ottemannite Sn2S3 in Pnma, +1.5% shear strain between [010] and [001] by DFT-HSE06 → calculated band gap 1.09 eV [expt.: unstrained Sn2S3 (Pnma): band gap = 1.1 eV (single crystal, 300 K, indirect, XPS and IPES)]
M-YTaO4 in C2/c, no. 15 by DFT-r2SCAN → calculated band gap 4.60 eV [expt.: band gap = 5.0 eV (transmittance)]
GaAlN2 in Pmc21 by MACE-MPA-0 (machine-learned potential) → volume 11.2 Å³/atom
NaPb3 in Pm-3m by DFT-r2SCAN → volume 29.1 Å³/atom [expt.: volume = 28.93 Å³/atom (diffraction)]
O5 Sb1 Ta1 in Pm, no. 6 by HSE06@PBE → calculated smallest direct gap 3.730 eV
O6 Pb2 Ru1 Ti1 in P4/mmm, no. 123 by PET-OMat-S (machine-learned potential) (remark: without LO-TO splitting) → highest zone-center phonon 635 cm-1
B2 NiGa, -2% equibiaxial strain in (110) by DFT-PBEsol → density of states within about 0.2 eV of the Fermi level 0.415 states/eV per atom, mean Fermi velocity 7.394 10⁵ m/s, energy relative to the unstrained cell 9.641 meV/atom, mean in-plane stress, positive in tension -6.572 GPa
CoCu3 in Pmmm, +2% biaxial strain in the (001) plane by DFT-PBEsol → density of states within about 0.2 eV of the Fermi level 0.905 states/eV per atom, mean Fermi velocity 2.921 10⁵ m/s, spin polarisation near the Fermi level -64.51 %, largest spin moment on one atom 1.486 μB, mean in-plane stress, positive in tension 6.293 GPa
Hg6SeS2Te3 in P31m by DFT-PBEsol → bulk modulus 47 GPa
Br1 Sb1 Si1 in P3m1, no. 156 by DFT (LDA) → density of states within about 0.2 eV of the Fermi level 0.349 states/eV per atom, mean Fermi velocity 4.915 10⁵ m/s
InAl3P4 in Pm by DFT (LDA) → calculated smallest direct gap 1.646 eV
B5 Ga1 N3 P3 in P3m1, no. 156 by r2SCAN+D3(BJ) → lattice constant a 2.778 Å, lattice constant c 17.49 Å, density 3.675 g/cm³, mean distance to the nearest neighbour 1.738 Å, shortest distance from B to its first shell of neighbours 1.550 Å, longest distance from B to its first shell of neighbours 1.899 Å
Tl-2201 (Tl2Ba2CuO6) in I4/mmm, no. 139, uniaxially strained by -1.5% along [001] by PET-OMAD-S (machine-learned potential) → energy relative to the unstrained cell 0.997 meV/atom, uniaxial stress, positive in tension -1.365 GPa
zinc-blende AlAs in F-43m, -4.5% biaxial strain in the (110) plane, other dimensions held by DFT-PBEsol → static dielectric constant 10.9 [expt.: unstrained AlAs (F-43m): static permittivity = 10.06 (300 K, derived from the measured refractive index)]
Br2 Cs1 I1 Sn1 in P4/mmm, no. 123, under uniaxial strain of +2% in the [110] direction, other dimensions fixed by B3LYP → calculated smallest direct gap 1.630 eV [expt.: unstrained Br2 Cs1 I1 Sn1 (alloy, Pm-3m): band gap = 1.65 eV (optical absorption onset)]
As3 Ga1 In2 in I-4m2, no. 119, +1.2% equibiaxial strain in (001) by DFT-PBEsol → lattice constant a 4.254 Å, lattice constant c 17.65 Å, density 5.448 g/cm³, mean distance to the nearest neighbour 2.566 Å, shortest distance from Ga to its first shell of neighbours 2.505 Å, longest distance from Ga to its first shell of neighbours 2.505 Å
L12 LuGa3 by optB88-vdW → volume 18.7 Å³/atom [expt.: volume = 18.11 Å³/atom (diffraction)]
N3 Nb1 V1 Zr1 in Fmm2, no. 42 by DFT-r2SCAN (remark: doubtful: it includes the strain energy of another functional's geometry) → formation energy -1.43 eV/atom
RbAgAu6S4 in Cm, on the lattice of RbKAu6S4 by DFT-PBE → calculated smallest direct gap 0.873 eV
InAlO3 in P63/mmc, +1% biaxial strain in the (0001) plane by PBE+D3(BJ) → calculated smallest direct gap 2.629 eV
Al1 La2 Lu1 O6 in P-6m2, no. 187 by AM05 (remark: doubtful: it includes the strain energy of another functional's geometry) → formation energy -3.38 eV/atom
O4 Si1 Ti1 in Pmn21, no. 31 by DFT-r2SCAN → volume 9.1 Å³/atom
H1 Li1 O1 in P21/m, no. 11 by GW (G₀W₀@PBEsol) → calculated band gap 7.40 eV
C2 Sc4 Se1 Te1 in R3m, no. 160 by DFT-PBEsol → hole mass (harmonic mean over directions) 0.611 m_e
FeCoB2 in Pmn21 by PET-OMat-S (machine-learned potential) → shear modulus (Hill average) 139.8 GPa, Young's modulus (Hill average) 358.7 GPa, Poisson's ratio (Hill average) 0.282, longitudinal speed of sound in a polycrystal 8.003 km/s, transverse speed of sound in a polycrystal 4.406 km/s, elastic Debye temperature 735.3 K
α-CoI2 in P-3m1, no. 164 by rVV10 (remark: not the ground state) → density 5.650 g/cm³, mean distance to the nearest neighbour 2.803 Å, lattice constant a 4.036 Å, lattice constant c 6.515 Å, mean distance from the I site to its 3 nearest neighbours 2.803 Å [expt.: density = 5.68 g/cm³ (α), a = 3.96 Å]
Cr2 K2 O19 Ti7 in C2/m, no. 12 by DFT-r2SCAN → magnetic moment 0.13 μB/atom
Cu1 O1 in P63/mmc, no. 194, pressure: 4.5 GPa by PBEsol+D3(BJ) (remark: doubtful) → density of states within about 0.4 eV of the Fermi level 0.941 states/eV per atom
H8 Mg2 Sn1 Sr1 in P-3m1, no. 164 by DFT-PBE → density 2.199 g/cm³, mean distance to the nearest neighbour 1.918 Å, lattice constant a 5.604 Å, lattice constant c 7.301 Å, mean distance from the Sn site to its 6 nearest neighbours 2.362 Å
Ga2 O6 Zn3 in R3m, no. 160 by SevenNet-l3i5 (machine-learned potential) (remark: without LO-TO splitting) → highest zone-center phonon 609 cm-1
Cr1 S4 V1 in P2/m, no. 10, -3% equibiaxial strain in (001) by PBE+D3(BJ) → longest distance from V to its first shell of neighbours 2.315 Å, strain normal to the (001) plane 2.746 %
Nb2 Pd1 Te6, isolated sheet by DFT-r2SCAN → work function 4.84 eV